DFT-PBEsol predicts that a Mn_Fe center in FeCo5 (P-6m2) (25% Mn) (remark: doubtful) has a lattice parameter a of 2.456 Å, a cell length c of 11.93 Å, a mean dopant–neighbour distance over the 12 closest atoms of 2.450 Å and a volume change per atom of -0.794 %.
DFT-r2SCAN gives a Ga_Si center in FeSi-type RuSi (1 in 16) a lattice parameter a of 4.717 Å, a mean dopant–neighbour distance over the 13 closest atoms of 2.732 Å and a volume change per atom of 0.474 %.
DFT (LDA) predicts that Mg3ZnO4 (P3m1) has a lattice parameter a of 3.213 Å, a cell length c of 10.30 Å, a density ρ of 3.647 g/cm3, a ⟨dNN⟩ of 1.953 Å and a shortest nearest-neighbor distance of 1.945 Å.
DFT-PBEsol gives a Sn_Bi center (next to 3 Ag, 1 Cu and 10 Li) in Li4AgCuBi2 (R3m) (25% Sn) a lattice parameter a of 4.602 Å, a cell length c of 22.65 Å, a mean dopant–neighbour distance over the 14 closest atoms of 2.966 Å and a volume change per atom of -2.862 %.
DFT (LDA) gives Ga2SbAs (P-4m2) a lattice parameter a of 4.133 Å and a cell length c of 17.46 Å.
PBE+D3(BJ) predicts that SrH4O3 (Pmc21) has a lattice parameter a of 3.674 Å, a lattice constant b of 6.132 Å and a cell length c of 6.629 Å.
DFT-PBEsol gives a B_C center (site 4 of 4) in Si8C5Ge3 (P-4) (1 in 10) a lattice parameter a of 4.830 Å, a cell length c of 9.511 Å, a mean dopant–neighbour distance over the 4 closest atoms of 2.068 Å and a volume change per atom of 1.176 %.
DFT-PBE gives Ti4NbN5 (R-3m) a lattice parameter a of 3.019 Å and a cell length c of 37.37 Å.
r²SCAN+D3(BJ) gives a Cl_S center (site 1 of 2) in Pt3S2Se4 (P3m1) (1 in 8) a lattice parameter a of 3.674 Å, a cell length c of 15.59 Å, a mean dopant–neighbour distance over the 3 closest atoms of 2.593 Å and a volume change per atom of 0.608 %.
DFT-PBEsol predicts that SnSiGe2 (P3m1) has a lattice parameter a of 4.117 Å and a cell length c of 6.793 Å.
DFT-PBEsol gives Cd3Hg3Se2STe3 (Cm) a lattice parameter a of 7.675 Å, a lattice constant b of 13.30 Å and a cell length c of 7.668 Å.
DFT-PBE predicts that Ag11CuSn4 (Pmm2) has a lattice parameter a of 4.796 Å, a lattice constant b of 6.057 Å and a cell length c of 10.49 Å.
DFT-PBEsol predicts that LaAuGe (P63mc) has a lattice parameter a of 4.476 Å, a cell length c of 7.932 Å, a density ρ of 9.860 g/cm3, a ⟨dNN⟩ of 2.779 Å and a shortest nearest-neighbor distance of 2.609 Å. When it is measured, a = 4.462, c = 8.161 Å (diffraction).
DFT-PBEsol predicts that hcp Pd (P63/mmc) has a lattice parameter a of 2.719 Å and a cell length c of 4.559 Å.
DFT-PBEsol gives a Zr_Ti center in γ-TiAl (P4/mmm) (25% Zr) a lattice parameter a of 2.845 Å, a cell length c of 4.097 Å, a mean dopant–neighbour distance over the 12 closest atoms of 2.862 Å and a volume change per atom of 5.080 %.
DFT (LDA) predicts that a C_N center (next to 2 In and 4 Sc) in Sc3InN4 (Cmmm) (1 in 16) has a lattice parameter a of 6.287 Å, a lattice constant b of 9.048 Å, a cell length c of 3.175 Å, a mean dopant–neighbour distance over the 6 closest atoms of 2.250 Å and a volume change per atom of 0.716 %.
DFT-PBEsol gives a Pt_Ni center in CoNiCu4 (R-3m) (1 in 4) a lattice parameter a of 3.861 Å, a cell length c of 18.79 Å, a mean dopant–neighbour distance over the 8 closest atoms of 2.465 Å and a volume change per atom of 2.411 %.
DFT-PBE predicts that a sheet of MgZnCl4 has a lattice parameter a of 3.627 Å, a lattice constant b of 6.276 Å and a height difference Δz between the highest and lowest atoms of 2.760 Å.
DFT-r2SCAN predicts that Cs4Au6S5 (P31m) has a lattice parameter a of 10.39 Å and a cell length c of 5.366 Å. When Cs4Au6S5 (P31m) is measured, a = 10.243, c = 5.29 Å (diffraction).
DFT-r2SCAN predicts that Sc3Ga2N5 (I4/mmm) has a lattice parameter a of 3.123 Å, a cell length c of 21.95 Å, a density ρ of 5.342 g/cm3, a ⟨dNN⟩ of 2.160 Å and an average distance between Ga and its 6 nearest neighbours of 2.195 Å.
DFT-PBEsol predicts that a B_Si center (site 2 of 2) in GeSi2N4 (Cc) (25% B) has a lattice parameter a of 6.394 Å, a lattice constant b of 9.239 Å, a cell length c of 5.602 Å, a mean dopant–neighbour distance over the 4 closest atoms of 1.606 Å and a volume change per atom of -5.087 %.
PBE+D3(BJ) gives an As_Se center (site 2 of 3) in TaWSSe3 (P3m1) (1 in 12) a lattice parameter a of 3.311 Å, a cell length c of 12.52 Å, a mean dopant–neighbour distance over the 3 closest atoms of 2.639 Å and a volume change per atom of -0.471 %.
DFT-PBE predicts that Fe3Ni4 (R3m) has a lattice parameter a of 2.513 Å and a cell length c of 43.39 Å.
rev-vdW-DF2 predicts that SnAsSe3 (R-3) has a lattice parameter a of 6.950 Å, a cell length c of 20.43 Å, a density ρ of 5.019 g/cm3, a ⟨dNN⟩ of 2.506 Å and an average interlayer distance d of 6.811 Å.